Calculated properties

r2SCAN+U gives HgNi$_3$O$_4$ (space group P6$_3$/mmc) a volume of 10.8 Å³/atom.
r2SCAN+rVV10 gives La$_2$WO$_5$(O$_2$) (space group Pbca) a volume of 13.1 Å³/atom.
r²SCAN predicts that Cu$_2$RuO$_3$ (space group P1) has a volume of 11.6 Å³/atom.
In experiments on SiSe2 (Ibam), the volume is 28.28 Å³/atom (diffraction). r2SCAN+rVV10 gives SiSe$_2$ (space group I$\bar{4}$2d) a volume of 25.6 Å³/atom.
r2SCAN+U predicts that Mn$_2$MoO$_6$ (space group P$\bar{1}$) has a volume of 11.0 Å³/atom.
r²SCAN predicts that TiNb$_5$Mn$_9$Sn$_5$ (space group I$\bar{4}$) has a volume of 16.7 Å³/atom.
GGA-PBEsol gives CoNiCu (space group P$\bar{3}$m1) a volume of 10.7 Å³/atom.
r2SCAN+U predicts that CuCrTiO$_4$ (space group P2/m) has a volume of 12.5 Å³/atom.
r²SCAN predicts that FeAlGe$_2$ (space group R$\bar{3}$m) has a volume of 19.3 Å³/atom.
r²SCAN gives LaFeGeO$_5$ (space group C2/c) a volume of 12.7 Å³/atom.
r²SCAN gives NdMn$_2$SnSi (space group I4mm) a volume of 20.4 Å³/atom.
r2SCAN+rVV10 predicts that AcPtPO (space group P4/nmm) (no spin) has a volume of 19.1 Å³/atom.
r²SCAN gives La$_2$ZnO$_2$ (space group I4/mmm) a volume of 21.9 Å³/atom.
r²SCAN gives ScGe$_3$Te (space group P$\bar{3}$m1) a volume of 25.8 Å³/atom.
As measured, MnO2 (P42/mnm) has a volume of 9.30 Å³/atom (diffraction). r2SCAN+U predicts that CdI2-type MnO$_2$ has a volume of 11.1 Å³/atom.
Measurements on FeAs (Pnma) find a volume of 13.81 Å³/atom (diffraction). r²SCAN gives MnP-type FeAs a volume of 14.0 Å³/atom.
r²SCAN gives LuMnB$_2$ (space group Pnma) a volume of 11.6 Å³/atom.
r2SCAN+rVV10 gives InC2 (space group P21/c) a volume of 14.6 Å³/atom.
r²SCAN predicts that Ta$_{24}$Os$_5$Au$_3$ (space group C222) has a volume of 17.3 Å³/atom.
r²SCAN gives SrCrTiO$_6$ (space group P$\bar{1}$) a volume of 13.0 Å³/atom.
r²SCAN gives Mn$_3$Al$_2$B (space group P4$_1$32) a volume of 12.1 Å³/atom.
r²SCAN predicts that Li$_2$Sc$_2$TiGa$_2$H$_4$ (space group I4/mmm) has a volume of 12.1 Å³/atom.
r²SCAN predicts that Tl$_2$BaTe$_2$O$_8$ (space group R$\bar{3}$m) has a volume of 18.5 Å³/atom.
r²SCAN predicts that ScW (space group P4/mmm) has a volume of 18.9 Å³/atom.
r²SCAN gives Mo$_9$Si (space group P$\bar{1}$) a volume of 15.3 Å³/atom.
r²SCAN predicts that MgSn(AsO$_4$)$_2$ (space group C2/m) has a volume of 12.3 Å³/atom.
r²SCAN predicts that Ca$_4$SnO$_5$ (space group P2$_1$/c) has a volume of 15.5 Å³/atom.
r2SCAN+U predicts that CuNi$_2$CrO$_6$ (space group P1) has a volume of 10.7 Å³/atom.
r²SCAN gives AgScMoO$_5$ (space group Cmce) a volume of 17.0 Å³/atom.
r2SCAN+U gives K$_2$Na$_2$Li$_2$Co$_2$O$_5$ (space group P4$_2$/mnm) a volume of 14.5 Å³/atom.
r²SCAN gives BaFeTe$_3$ (space group Aea2) a volume of 33.5 Å³/atom.
r2SCAN+U predicts that Zn$_2$NiO$_4$ (space group P4$_1$22) has a volume of 10.0 Å³/atom.